Formula & Symmetry & Case & Method & Remark & Result & measured \\
\hline
Pd$_{3}$W & I4/mmm & at a pressure of 10 GPa & MN15-L & - & near-Fermi-level density of states (DOS, window half-width ≈ 0.2 eV) 0.613 states/eV per atom; Fermi velocity averaged over the Fermi surface 4.276 10⁵ m/s & - \\
AlCaFe$_{3}$Zn & P2/m & - & PBEsol & - & near-Fermi-level density of states (DOS, window half-width ≈ 0.2 eV) 0.830 states/eV per atom; spin polarization near E$_{F}$ -49.13 %; arithmetic mean of the Voigt and Reuss shear moduli 61.49 GPa; VRH Young's modulus 152.7 GPa; maximum site-projected spin moment 2.013 Bohr magnetons; Poisson's ratio (Hill) 0.241 & - \\
GaPW$_{2}$ & P4mm & - & SOGGA11 & - & near-Fermi-level density of states (DOS, window half-width ≈ 0.2 eV) 0.256 states/eV per atom; Fermi velocity averaged over the Fermi surface 3.856 10⁵ m/s & - \\
BiIn & P4/nmm & +0.75% shear deformation between [100] and [001] & HLE17 & - & near-Fermi-level density of states (DOS, window half-width ≈ 0.2 eV) 0.262 states/eV per atom; Fermi velocity averaged over the Fermi surface 6.621 10⁵ m/s & - \\
CGe$_{3}$Pb$_{4}$ & P$\bar{4}$m2 & -1.5% (001) biaxial strain & LDA & - & near-Fermi-level density of states (DOS, window half-width ≈ 0.2 eV) 0.245 states/eV per atom & - \\
CoSi & C2/m & - & r2SCAN & - & near-Fermi-level density of states (DOS, window half-width ≈ 0.2 eV) 0.701 states/eV per atom; Fermi velocity averaged over the Fermi surface 3.719 10⁵ m/s; arithmetic mean of the Voigt and Reuss shear moduli 49.42 GPa; VRH Young's modulus 137.1 GPa; Poisson's ratio (Hill) 0.386; longitudinal sound velocity v$_{l}$ (polycrystalline) 6.636 km s⁻¹ & - \\
Sn2Si2CGe3 & Amm2 & - & HSE12 & - & near-Fermi-level density of states (DOS, window half-width ≈ 0.2 eV) 0.057 states/eV per atom; arithmetic mean of the Voigt and Reuss shear moduli 48.48 GPa; VRH Young's modulus 121.3 GPa; Poisson's ratio (Hill) 0.252; H$_{V}$ (empirical estimate) 7.320 GPa; longitudinal sound velocity v$_{l}$ (polycrystalline) 5.355 km s⁻¹ & - \\
ScPt2Ga & I-4m2 & - & r2SCAN+D3(BJ)-ATM+SOC & - & near-Fermi-level density of states (DOS, window half-width ≈ 0.2 eV) 0.317 states/eV per atom; Fermi velocity averaged over the Fermi surface 6.518 10⁵ m/s & - \\
OSn$_{2}$V$_{6}$ & Fm$\bar{3}$m & - & PBEsol & - & near-Fermi-level density of states (DOS, window half-width ≈ 0.2 eV) 1.485 states/eV per atom & - \\
InSbTe$_{3}$ & R3m & +4.5% shear deformation between [1$\bar{1}$00] and [0001] & vdW-DF-cx & - & near-Fermi-level density of states (DOS, window half-width ≈ 0.2 eV) 0.096 states/eV per atom & - \\
CdCuY & I4mm & at the lattice parameters of YAgCu & LDA & - & near-Fermi-level density of states (DOS, window half-width ≈ 0.2 eV) 0.535 states/eV per atom; Fermi velocity averaged over the Fermi surface 3.887 10⁵ m/s & - \\
CGe$_{4}$ & R3m & +1% (0001) biaxial strain & r2SCAN & - & near-Fermi-level density of states (DOS, window half-width ≈ 0.2 eV) 0.090 states/eV per atom; ΔE vs. the undeformed cell 2.258 meV/atom; direction-averaged in-plane stress σ$_{ip}$ (positive for tension) 1.938 GPa & - \\
AgCsF$_{5}$ & C2/m & at the lattice parameters of FrAgF$_{5}$ & r2SCAN+D3(BJ) & - & near-Fermi-level density of states (DOS, window half-width ≈ 0.2 eV) 0.074 states/eV per atom & - \\
TaW2MoCo2 & Fmm2 & - & rVV10 & - & near-Fermi-level density of states (DOS, window half-width ≈ 0.2 eV) 0.987 states/eV per atom & - \\
AsPdY & P$\bar{6}$m2 & - & LDA & - & near-Fermi-level density of states (DOS, window half-width ≈ 0.2 eV) 0.392 states/eV per atom; Fermi velocity averaged over the Fermi surface 5.054 10⁵ m/s & - \\
CuInPd$_{2}$ & P4/mmm & - & vdW-DF-cx & - & near-Fermi-level density of states (DOS, window half-width ≈ 0.2 eV) 0.220 states/eV per atom; Fermi velocity averaged over the Fermi surface 6.338 10⁵ m/s & - \\
Cu$_{2}$Ir & Immm & - & PBEsol & - & near-Fermi-level density of states (DOS, window half-width ≈ 0.2 eV) 0.688 states/eV per atom; Fermi velocity averaged over the Fermi surface 4.640 10⁵ m/s; arithmetic mean of the Voigt and Reuss shear moduli 67.90 GPa; VRH Young's modulus 185.2 GPa; Drude plasma energy ħω_p averaged over directions 6.161 eV; direction-averaged ρλ 7.538 10⁻¹⁶ Ω m² & - \\
AuNZr$_{3}$ & Pm$\bar{3}$m & - & PBEsol & - & near-Fermi-level density of states (DOS, window half-width ≈ 0.2 eV) 0.683 states/eV per atom; arithmetic mean of the Voigt and Reuss shear moduli 76.41 GPa; VRH Young's modulus 199.9 GPa; stiffness matrix element C11 319.1 GPa; stiffness matrix element C12 100.7 GPa; stiffness matrix element C44 59.96 GPa & - \\
CeCuGe & P6$_{3}$/mmc & -0.8% (0001) biaxial strain & AM05 & - & near-Fermi-level density of states (DOS, window half-width ≈ 0.2 eV) 2.638 states/eV per atom; spin polarization near E$_{F}$ 74.04 %; maximum site-projected spin moment 0.682 Bohr magnetons; ΔE vs. the undeformed cell 0.838 meV/atom; direction-averaged in-plane stress σ$_{ip}$ (positive for tension) -0.859 GPa & unstrained CeCuGe (P63/mmc): ordered moment = 1.11 μB (for Ce, 1.5 K, neutron powder diffraction) \\
Co$_{3}$Fe$_{2}$Mn & P4/mmm & -2.4% (110) biaxial strain & HSE06 & - & near-Fermi-level density of states (DOS, window half-width ≈ 0.2 eV) 0.186 states/eV per atom; spin polarization near E$_{F}$ -0.66 %; maximum site-projected spin moment 3.595 Bohr magnetons; ΔE vs. the undeformed cell 16.58 meV/atom; direction-averaged in-plane stress σ$_{ip}$ (positive for tension) -9.651 GPa & - \\
BTi$_{2}$ & R3m & - & r2SCAN+SOC & - & near-Fermi-level density of states (DOS, window half-width ≈ 0.2 eV) 0.668 states/eV per atom & - \\
BiYZr & I4/mmm & at the lattice parameters of ScZrBi & HSE06 & - & near-Fermi-level density of states (DOS, window half-width ≈ 0.2 eV) 0.759 states/eV per atom & - \\
Hf$_{4}$RuV & P4/mmm & - & r2SCAN+SOC & not the ground state & near-Fermi-level density of states (DOS, window half-width ≈ 0.2 eV) 0.849 states/eV per atom; maximum site-projected spin moment 2.149 Bohr magnetons; highest atom-resolved orbital moment m$_{L}$ in absolute value 0.077 Bohr magnetons & - \\
MgOSr$_{3}$ & Pm$\bar{3}$m & - & LDA+SOC & - & near-Fermi-level density of states (DOS, window half-width ≈ 0.2 eV) 0.773 states/eV per atom & - \\